Calculated properties

wurtzite zinc sulfide (space group P63mc), Pd incorporated on the Zn sublattice (PdZn), 1/18 substitution | hybrid DFT (HSE06) | calculated max. energy gap near E_F 1.556 eV | calculated E_gap (HOMO-LUMO) 1.195 eV | net spin magnetisation per cell 2 μB | largest local magnetic moment (spin contribution) 1.016 μB [expt.: undoped ZnS (2H, P63mc): band gap 3.91 eV (2 K, gap at Gamma)]
sodium nickel oxide (space group P21/c) | MACE-MPA-0 (machine-learned potential) | volume per atom 10.3 Å³ per atom [expt.: NaNiO2 (C2/m): volume 9.98 Å³/atom (diffraction)]
ReGaSi (space group P4/nmm), (110) surface, 9.0 Å film | vdW-DF-C09 (remark: doubtful: it includes the strain energy of another functional's geometry) | γ_surf 2.48 J/m2
In3N2As (space group P3m1), Sn substituting for As (site 2 of 2), 1 in 6 | MACE-MPA-0 (machine-learned potential) | ΔE_sub 1.10 eV
WRh2Co, (100) film, about 8 Å thick ({0001} on the underlying hexagonal axes), with Ir for the outermost Co | DFT (LDA) | calculated energy band gap 0.00 eV
Co2AuNi5 (space group I4/mmm) | hybrid DFT (HSE06) | density of states N(E) averaged over approximately E_F ± 0.4 eV 0.288 states/eV per atom | spin polarization near E_F -31.31 % | largest local magnetic moment (spin contribution) 2.201 μB
(100)-oriented Fe4YAs2 surface (space group P42/mnm), 7.1 Å thin film | MACE-MPA-0 (machine-learned potential) | γ_surf 1.35 J/m2
LiFeO3 (space group P1), Ru substituting for Fe (site 2 of 2), 1 in 6 | vdW-DF-cx (remark: not the ground state) | net spin magnetisation per cell 14 μB | largest local magnetic moment (spin contribution) 2.118 μB